With r2SCAN+U, we obtain for Y24Cu7CoO48 (space group P-1) a B<sub>0</sub> of 151 GPa.

With DD-r2SCANH with spin-orbit coupling, we obtain for BaIn<sub>2</sub>F<sub>8</sub> (space group C2/m) a calculated band gap of 9.0 eV.

With HSE, we obtain for SnHgCu2Te2S2 (space group No. 5) a calculated smallest valence-to-conduction band separation at the same k-point of 0.56 eV and a calculated E<sub>g</sub>^SOC of 0.47 eV.

Calculations on ScV<sub>2</sub>O<sub>6</sub> (space group Cm) with r2SCAN+U yield a shear modulus of 33 GPa and an elastic modulus of 80 GPa.

With r²SCAN, we obtain for YNiGa (space group Pnma) a mean atomic volume of 18 Å³/atom.

Calculations on a Cu atom occupying a Sn lattice site (Cu<sub>Sn</sub>) in SnGe<sub>7</sub>Te<sub>8</sub> (space group R3m) with a hydrogen-like model (on r2SCAN+rVV10's band mass) (remark: a hydrogen-like estimate) yield an acceptor ionisation energy (E<sub>A</sub> − E<sub>V</sub>) of 0.00 eV and an ionization energy of the deepest defect level, measured from the nearer band edge of 0.00 eV.

Calculations on Ti<sub>8</sub>V<sub>24</sub>BC<sub>8</sub> (space group Pm) (NM calculation) with r²SCAN yield a calculated density of 5.82 g/cm3, a crystal binding energy relative to isolated atoms of 5.62 eV/atom and a DOS at E<sub>F</sub> of 0.663 per eV per atom.

With GGA-PBEsol, we obtain for the (0001) facet of Y<sub>2</sub>Co<sub>3</sub>Si (space group R-3m) (NM calculation) a work function φ of 2.7 eV.

With r2SCAN+rVV10, we obtain for 1T-CrSe<sub>2</sub> a calculated band gap of 0.0 eV. Measurements on CrSe2 (1H (trigonal prismatic) monolayer, P63/mmc) find a band gap of 0.75 eV (monolayer, film, nanostructure, scanning tunneling spectroscopy).

With HSE, we obtain for Ag<sub>2</sub>MgSiS<sub>4</sub> (space group Pc) a calculated smallest valence-to-conduction band separation at the same k-point of 3.25 eV.

With r²SCAN, we obtain for the (111) facet of Ta<sub>3</sub>Ru<sub>4</sub>Cu (space group Pmmm) a surface energy γ of 2.8 J m⁻².

Calculations on BaSr<sub>7</sub>Mn<sub>4</sub>Ge<sub>8</sub>O<sub>4</sub>S<sub>24</sub> (space group Cm) with r²SCAN yield a maximum on-site magnetic moment of 4.19 μB, a volume magnetization μ<sub>0M</sub> of 0.00 T and a FM stabilisation energy against the most favourable competing order of -12 meV per magnetic atom.

With r²SCAN, we obtain for the (101) facet of SmNbN<sub>2</sub> (space group Pnma) a surface energy γ of 1.9 J m⁻².

With r²SCAN, we obtain for the (311) facet of Co<sub>2</sub>AlSn (space group Fm-3m) a surface energy γ of 1.6 J m⁻².

Calculations on RbSc<sub>3</sub>S<sub>4</sub> (space group P6<sub>3</sub>/mmc) with r2SCAN+rVV10 yield a mean atomic volume of 21 Å³/atom.

With HSE, we obtain for LuBi<sub>8</sub>In<sub>3</sub>Nb<sub>4</sub>O<sub>28</sub> (space group P2/m) a calculated band gap of 3.1 eV.